Calculated properties

WCo2Ni2Si7 (space group R3m) was studied in SevenNet-l3i5 (machine-learned potential), where its mean atomic volume equals 13.4 Å^3/atom.
Within SevenNet-l3i5 (machine-learned potential), TiBaGe (space group P4/nmm, tetragonal) ((001) biaxial strain, ε = -0.8%) is found to have a mean atomic volume of 30.9 Å^3/atom.
Within PBE, Zr<sub>2</sub>TiHfO<sub>8</sub> (space group I-42m, tetragonal) is found to have a mean atomic volume of 11.2 Å^3/atom.
Within PBEsol, rock-salt scandium monosulfide (space group Fm-3m, cubic) is found to have a mean atomic volume of 17.0 Å^3/atom. Experiment gives it a volume of 17.23 Å³/atom (diffraction).
AsBrNi$_2$ (space group #115) (+1.2% uniaxial strain parallel to [100]) was studied in AM05+U, where its mean atomic volume equals 17.7 Å^3/atom.
AlGaSb<sub>2</sub> (space group P-4m2, tetragonal) was studied in PBE, where its mean atomic volume equals 30.4 Å^3/atom.
HfSiS (space group P4/nmm, tetragonal) ((001) biaxial strain, ε = -1%) was studied in MACE-MPA-0 (machine-learned potential), where its mean atomic volume equals 16.3 Å^3/atom. In the lab, unstrained HfSiS (P4/nmm) shows a volume of 16.52 Å³/atom (diffraction).
Fe4Al13Si4 (space group F-43m) was studied in PBE, where its mean atomic volume equals 14.8 Å^3/atom.
Within MACE-MPA-0+D3(BJ) (machine-learned potential), rutile hafnium oxide is found to have a mean atomic volume of 12.6 Å^3/atom. In experiments on HfO2 (P21/c), the volume is 11.53 Å³/atom (diffraction).
NbP (space group P-6m2) was studied in PET-OMAD-S (machine-learned potential), where its mean atomic volume equals 15.5 Å^3/atom.
Au<sub>7</sub>Pd (space group Cmmm, orthorhombic) (-2% axial strain in the [100] direction) was studied in PET-OMAD-S (machine-learned potential), where its mean atomic volume equals 16.5 Å^3/atom.
Within PBE, Al4NP2As (space group R3m) is found to have a mean atomic volume of 19.0 Å^3/atom.
NiLaSi (space group I4<sub>1</sub>md, tetragonal) was studied in PBE, where its mean atomic volume equals 20.7 Å^3/atom.
ZrSrO<sub>2</sub>Se (space group P4/mmm, tetragonal) was studied in LDA, where its mean atomic volume equals 18.1 Å^3/atom.
diamond (carbon) ((001) biaxial strain, ε = -0.5%) was studied in GFN1-xTB (tight binding), where its mean atomic volume equals 5.5 Å^3/atom. Measurements on unstrained C (Fd-3m) find a volume of 5.67 Å³/atom (diffraction).
matlockite (PbFCl) (space group P4/nmm, tetragonal) ((100) biaxial strain, ε = -1%) was studied in PET-OMAD-S (machine-learned potential), where its mean atomic volume equals 19.7 Å^3/atom. In the lab, unstrained PbFCl (P4/nmm) shows a volume of 20.40 Å³/atom (diffraction).